crystal, space group, system, functional, remark, result, lab value
AlGa7As8, Cmm2, "C_As (site 1 of 4), 1 out of 16", LDA, doubtful: it includes the strain energy of another functional's geometry, substitutional energy 2.49 eV, -
Cr4NiGaS8, I-4m2, "Bi substituting for S (next to 3 Cr and 1 Ni), 1 in 16", HSE06, doubtful, net magnetic moment of the simulation cell (spin only) 20.95 μ_B; largest atomic spin magnetic moment 3.029 μ_B, -
InSn5, -, "(010) film, about 14 Å thick ({110} on the underlying tetragonal axes), with Pb for the outermost Sn", HSE06, -, calculated E_gap 0.00 eV, -
ScIn3AlN5, Imm2, "(100) surface, 6.9 Å film", r²SCAN, -, E_vac − E_VBM 5.03 eV, -
CuLuSi, P63/mmc, -, PET-MAD-S 1.6 (machine-learned potential), -, mean atomic volume 17.4 Å³ per atom, volume = 17.33 Å³/atom (diffraction)
MgSr2Sb2 (100), Cmc21, 9.5 Å thin film, PBEsol, -, surface energy σ 0.80 J/m^2, -
AgNi5Se8, I-4m2, -, r²SCAN, -, DOS within ~0.4 eV of EF 0.619 states/eV per atom, -
cesium tetrahydridoborate (001), F-43m, 14.4 Å thin film, PBEsol, -, calculated minimum direct band gap 5.319 eV, -